{"formula": "ZnS", "sg": "P3m1", "case": "-1% biaxial strain in the (10-10) plane", "expt.": "unstrained ZnS (8-layer polytype, P63mc): volume 19.71 Å³/atom (diffraction)", "xc": "PET-MAD-S 1.6 (machine-learned potential)", "average volume per atom [A^3/atom]": 19.4}
{"formula": "ordered In0.6Ga0.4As", "sg": "Imm2, #44", "xc": "HISS", "average volume per atom [A^3/atom]": 25.6}